Calculated properties

r²SCAN predicts that LiZrAu4 in F-43m has a near-Fermi-level density of states (DOS, window half-width ≈ 0.4 eV) of 0.583 states/eV per atom. OFR2 gives Pt_Ir (next to 12 Ir) in RuIr7 in Fm-3m (substitution level 1/28) a near-Fermi-level density of states (DOS, window half-width ≈ 0.4 eV) of 0.963 states/eV per atom. rVV10 gives Ir_Ru in Ca6RuO8 in Fm-3m (substitution level 1/4) a near-Fermi-level density of states (DOS, window half-width ≈ 0.4 eV) of 0.294 states/eV per atom, a spin polarization P close to the Fermi level of -64.16 %, a net μ_spin per cell of 7.167 μ_B and a largest local magnetic moment (spin contribution) of 1.636 μ_B. r²SCAN gives v_Sn× in AgSnF6 in P-1 (calculated in a cell of 32 atoms) a near-Fermi-level density of states (DOS, window half-width ≈ 0.4 eV) of 0.327 states/eV per atom. vdW-DF-cx predicts that Si substituting for Pt in A15 Nb3Pt in Pm-3n (1 in 8) has a near-Fermi-level density of states (DOS, window half-width ≈ 0.4 eV) of 0.980 states/eV per atom. HSE06 gives Y2Cu3Si in Fmmm a near-Fermi-level density of states (DOS, window half-width ≈ 0.4 eV) of 0.473 states/eV per atom. r²SCAN gives FeBiO4 in Cmmm a near-Fermi-level density of states (DOS, window half-width ≈ 0.4 eV) of 0.124 states/eV per atom, a spin polarization P close to the Fermi level of 64.38 %, a Hill shear modulus of 76.37 GPa, a Young's modulus (Voigt–Reuss–Hill average) of 199.9 GPa, a largest local magnetic moment (spin contribution) of 4.051 μ_B and a Voigt-Reuss-Hill Poisson ratio ν_VRH of 0.309. r2SCAN+SOC predicts that Ga_In in BaAu2InBi in I-4m2 (substitution level 1/5) has a near-Fermi-level density of states (DOS, window half-width ≈ 0.4 eV) of 0.441 states/eV per atom. PBEsol predicts that a neutral Si vacancy in Pd5Si in Cmcm (36-atom cell) has a near-Fermi-level density of states (DOS, window half-width ≈ 0.4 eV) of 0.828 states/eV per atom. LAK gives Zr_Hf in Hf2V3Fe in R-3m (substitution level 1/8) a near-Fermi-level density of states (DOS, window half-width ≈ 0.4 eV) of 0.993 states/eV per atom. LDA gives Pt5Ni2Si in Pbam a near-Fermi-level density of states (DOS, window half-width ≈ 0.4 eV) of 1.205 states/eV per atom, a spin polarization P close to the Fermi level of -7.03 % and a largest local magnetic moment (spin contribution) of 0.159 μ_B. LDA gives a neutral Y vacancy (next to 3 P and 3 S) in Y8P3S4 in C2/m (30-atom cell) a near-Fermi-level density of states (DOS, window half-width ≈ 0.4 eV) of 0.349 states/eV per atom. HSE06 predicts that Hf3ZrTi2Ag6 in Cmm2 has a near-Fermi-level density of states (DOS, window half-width ≈ 0.4 eV) of 0.440 states/eV per atom and an excess enthalpy over a mechanical mixture of P4mm HfZrAg2 and P4mm HfTiAg2 of 7.909 meV atom⁻¹. PBEsol gives La5As4Bi in R-3m a near-Fermi-level density of states (DOS, window half-width ≈ 0.4 eV) of 0.239 states/eV per atom. rMGGAC predicts that Sb_Sn in V6SnGe in Pm-3 (substitution level 1/4) has a near-Fermi-level density of states (DOS, window half-width ≈ 0.4 eV) of 1.189 states/eV per atom. HSE06 predicts that P substituting for C in Cr2C in R-3m (14.3% P) has a near-Fermi-level density of states (DOS, window half-width ≈ 0.4 eV) of 0.531 states/eV per atom. HSE06 gives MgY2CoC in P4/mmm a near-Fermi-level density of states (DOS, window half-width ≈ 0.4 eV) of 0.431 states/eV per atom, a Hill shear modulus of 54.20 GPa, a Young's modulus (Voigt–Reuss–Hill average) of 136.9 GPa, an elastic modulus C11 of 187.6 GPa, an elastic modulus C12 of 21.58 GPa and an elastic modulus C13 of 44.56 GPa. optB88-vdW gives SrMg2Ag2Sn2 in R-3m a near-Fermi-level density of states (DOS, window half-width ≈ 0.4 eV) of 0.247 states/eV per atom. r2SCAN+SOC gives P substituting for C in YbNi2B2C in I4/mmm (1 in 5) a near-Fermi-level density of states (DOS, window half-width ≈ 0.4 eV) of 1.569 states/eV per atom. HSE06 predicts that v_Ca× in Ca2Pt6Si3 in P31m (calculated in a cell of 33 atoms) has a near-Fermi-level density of states (DOS, window half-width ≈ 0.4 eV) of 0.311 states/eV per atom. r2SCAN+rVV10 predicts that ScTiNi in P-62m has a near-Fermi-level density of states (DOS, window half-width ≈ 0.4 eV) of 0.770 states/eV per atom. rVV10 gives Li_i× in MgCuSb in Cmc21 (calculated in a cell of 24 atoms) a near-Fermi-level density of states (DOS, window half-width ≈ 0.4 eV) of 0.217 states/eV per atom. HSE06 gives Mn7FeAl8 in Cmmm (pair in the middle configuration) a near-Fermi-level density of states (DOS, window half-width ≈ 0.4 eV) of 0.293 states/eV per atom, a spin polarization P close to the Fermi level of -28.14 %, a net μ_spin per cell of 50.33 μ_B and a largest local magnetic moment (spin contribution) of 3.504 μ_B. PBEsol gives SrRuSi3 in I4mm a near-Fermi-level density of states (DOS, window half-width ≈ 0.4 eV) of 0.494 states/eV per atom. LDA gives P_N (site 4 of 4) in Zr8N7 in C2/m (substitution level 1/14) a near-Fermi-level density of states (DOS, window half-width ≈ 0.4 eV) of 0.347 states/eV per atom. r²SCAN predicts that SrMn2Ge2 in Fmmm has a near-Fermi-level density of states (DOS, window half-width ≈ 0.4 eV) of 0.372 states/eV per atom, a spin polarization P close to the Fermi level of 5.54 %, a Hill shear modulus of 45.83 GPa, a Young's modulus (Voigt–Reuss–Hill average) of 109.2 GPa, a largest local magnetic moment (spin contribution) of 4.025 μ_B and a Voigt-Reuss-Hill Poisson ratio ν_VRH of 0.191. optB88-vdW gives Ni a near-Fermi-level density of states (DOS, window half-width ≈ 0.4 eV) of 1.519 states/eV per atom, a spin polarization P close to the Fermi level of -64.14 % and a largest local magnetic moment (spin contribution) of 0.626 μ_B. Experimentally, it has an ordered moment of 0.62 μB (for Ni, neutron scattering). PBEsol gives v_Sb× in Cu2MnSbS4 in I-42m (calculated in a cell of 32 atoms) a near-Fermi-level density of states (DOS, window half-width ≈ 0.4 eV) of 0.369 states/eV per atom, a spin polarization P close to the Fermi level of 58.14 %, a net μ_spin per cell of 13.05 μ_B and a largest local magnetic moment (spin contribution) of 3.649 μ_B. r2SCAN+SOC predicts that a neutral Sb vacancy in La6SnSb in P4/mmm (32-atom cell) has a near-Fermi-level density of states (DOS, window half-width ≈ 0.4 eV) of 1.196 states/eV per atom. LDA gives Ni2GaGeO6 in R3 a near-Fermi-level density of states (DOS, window half-width ≈ 0.4 eV) of 0.276 states/eV per atom, a spin polarization P close to the Fermi level of 67.50 % and a largest local magnetic moment (spin contribution) of 1.169 μ_B. PBEsol predicts that Os_Fe (site 2 of 3) in Hf6Fe5Ni in C2/m (substitution level 1/10) has a near-Fermi-level density of states (DOS, window half-width ≈ 0.4 eV) of 0.675 states/eV per atom. r²SCAN predicts that Ba7Au2In2 in C2/m (remark: doubtful: the average over energy may be far from the value at the Fermi level itself, and can even change the other way) has a near-Fermi-level density of states (DOS, window half-width ≈ 0.4 eV) of 0.992 states/eV per atom.